First-principles data

At the GGA-PBE level, orthorhombic In3PAsSb (Imm2) shows a lattice parameter a of 4.425 Å, a b-axis lattice constant of 4.425 Å, a c-axis lattice parameter of 18.66 Å, a mass density of 5.203 g cm⁻³, a mean nearest-neighbour distance of 2.675 Å and a shortest As–X distance (X in the first shell) of 2.682 Å.

According to GGA-PBE, orthorhombic HfTiN2 (Pmmn) (biaxially strained by -1% in the (001) plane) has a lattice parameter a of 3.099 Å, a b-axis lattice constant of 4.375 Å, a c-axis lattice parameter of 6.277 Å, a mass density of 9.925 g cm⁻³, a mean nearest-neighbour distance of 2.159 Å and a shortest N–X distance (X in the first shell) of 2.129 Å.

At the r²SCAN level, tetragonal NaBiS2 (P4/mmm) shows a lattice parameter a of 4.062 Å, a c-axis lattice parameter of 5.523 Å, a mass density of 5.395 g cm⁻³, a mean nearest-neighbour distance of 2.762 Å, a shortest Na–X distance (X in the first shell) of 2.762 Å and a maximum first-shell Na–neighbour separation r_max of 2.872 Å.

At the GGA-PBE level, tetragonal CoCu2 (I4/mmm) shows a lattice parameter a of 2.492 Å, a c-axis lattice parameter of 11.24 Å, a mass density of 8.851 g cm⁻³ and a mean nearest-neighbour distance of 2.492 Å.

At the GGA-PBE level, ZrTiNbN3 (Imm2) (-2.25% uniaxial strain along [100]) shows a lattice parameter a of 3.051 Å, a b-axis lattice constant of 4.442 Å, a c-axis lattice parameter of 9.525 Å, a mass density of 7.050 g cm⁻³, a mean nearest-neighbour distance of 2.164 Å and a shortest Ti–X distance (X in the first shell) of 2.109 Å.

According to GGA-PBE, monoclinic Cd5HgTe6 (C2/m) (pressure: 2 GPa) has a lattice parameter a of 22.34 Å, a b-axis lattice constant of 4.255 Å, a c-axis lattice parameter of 7.511 Å, a mass density of 7.478 g cm⁻³, a mean nearest-neighbour distance of 2.903 Å and a shortest Te–X distance (X in the first shell) of 2.755 Å.

At the GGA-PBE level, orthorhombic BiSbSeTe2 (Imm2) (+1.5% [100] uniaxial strain) shows a lattice parameter a of 4.510 Å, a b-axis lattice constant of 6.277 Å, a c-axis lattice parameter of 22.20 Å, a mass density of 7.026 g cm⁻³, a mean nearest-neighbour distance of 3.067 Å and a shortest Sb–X distance (X in the first shell) of 2.933 Å.

At the GGA-PBEsol level, stannite-type Ag2ZnSnS4 (biaxially strained by +1.5% in the (110) plane) shows a lattice parameter a of 5.475 Å, a c-axis lattice parameter of 12.06 Å, a mass density of 4.853 g cm⁻³, a mean nearest-neighbour distance of 2.401 Å, a shortest Zn–X distance (X in the first shell) of 2.344 Å and a maximum first-shell Zn–neighbour separation r_max of 2.365 Å. Experimentally, unstrained Ag2ZnSnS4 (pirquitasite, I-4) has a density of 4.822 g/cm³ (calculated from X-ray cell, X-ray diffraction). Experimentally, unstrained Ag2ZnSnS4 (pirquitasite, stannite type, I-42m) has a = 5.786, c = 10.829 Å.

At the GGA-PBEsol level, orthorhombic CaIrO3 (Cmcm) shows a lattice parameter a of 3.174 Å, a b-axis lattice constant of 9.676 Å, a c-axis lattice parameter of 7.247 Å, a mass density of 8.365 g cm⁻³ and a mean nearest-neighbour distance of 2.061 Å. Experimentally, it has a = 3.135, b = 9.877, c = 7.296 Å (100 K, diffraction, on the paper's own axes).

According to PBE+U, orthorhombic BaGdGa (Pnma) has a lattice parameter a of 8.835 Å, a b-axis lattice constant of 5.176 Å and a c-axis lattice parameter of 8.823 Å.

At the GGA-PBE level, rhombohedral Sn3Si5 (R3m) (biaxially strained by +2% in the (0001) plane) shows a lattice parameter a of 4.269 Å, a c-axis lattice parameter of 40.76 Å, a mass density of 3.844 g cm⁻³, a mean nearest-neighbour distance of 2.548 Å, a shortest Sn–X distance (X in the first shell) of 2.620 Å and a maximum first-shell Sn–neighbour separation r_max of 2.637 Å.

At the GGA-PBEsol level, monoclinic Ga3Al3NAs5 (Pm) (-1.2% [001] uniaxial strain) shows a lattice parameter a of 5.424 Å, a b-axis lattice constant of 3.849 Å, a c-axis lattice parameter of 11.59 Å, a mass density of 4.659 g cm⁻³, a mean nearest-neighbour distance of 2.267 Å and a shortest Al–X distance (X in the first shell) of 1.920 Å.

According to GGA-PBEsol, hexagonal HfTaNi6 (P-6m2) (biaxially strained by +1% in the (11-20) plane) has a lattice parameter a of 5.159 Å, a c-axis lattice parameter of 4.293 Å, a mass density of 12.05 g cm⁻³, a mean nearest-neighbour distance of 2.487 Å, a shortest Ta–X distance (X in the first shell) of 2.547 Å and a maximum first-shell Ta–neighbour separation r_max of 2.633 Å.

According to GGA-PBEsol, rhombohedral GeSi6 (R3m) (biaxially strained by +2% in the (0001) plane) has a lattice parameter a of 3.943 Å, a c-axis lattice parameter of 65.66 Å, a mass density of 2.717 g cm⁻³, a mean nearest-neighbour distance of 2.368 Å, a shortest Ge–X distance (X in the first shell) of 2.405 Å and a maximum first-shell Ge–neighbour separation r_max of 2.411 Å.

At the LDA level, monoclinic Cr5Te8 (C2/m) shows a lattice parameter a of 11.20 Å, a b-axis lattice constant of 7.718 Å, a c-axis lattice parameter of 8.706 Å, a mass density of 7.364 g cm⁻³, a mean nearest-neighbour distance of 2.633 Å and a lattice angle β of the conventional cell of 129.9 degrees.

At the GGA-PBEsol level, rhombohedral AgNiSeTe (R3m) (pressure: 12 GPa) shows a lattice parameter a of 3.486 Å, a c-axis lattice parameter of 19.51 Å, a mass density of 9.055 g cm⁻³, a mean nearest-neighbour distance of 2.484 Å and a mean Ag-site bond distance (CN = 6) of 2.760 Å.